## delafossite CuFeO<sub>2</sub>
r2SCAN+U, at 300 K with vibrations results
finite-temperature volume V at 300 K (r²SCAN+U, vibrations included): 11.57 Å³ per atom
experiment: volume = 11.41 Å³/atom (diffraction)

## CuCr2O4 (space group I41/amd)
r2SCAN+U, at 300 K with vibrations results
finite-temperature volume V at 300 K (r²SCAN+U, vibrations included): 10.34 Å³ per atom
experiment: volume = 10.13 Å³/atom (295 K, diffraction)

## Mg2MnWO6 (space group R3, rhombohedral)
r2SCAN+U, at 300 K with vibrations results
finite-temperature volume V at 300 K (r²SCAN+U, vibrations included): 11.02 Å³ per atom

## YMoO<sub>3</sub> (yttrium molybdenum oxide) (space group Pnma)
r2SCAN+U, at 300 K with vibrations results
finite-temperature volume V at 300 K (r²SCAN+U, vibrations included): 12.49 Å³ per atom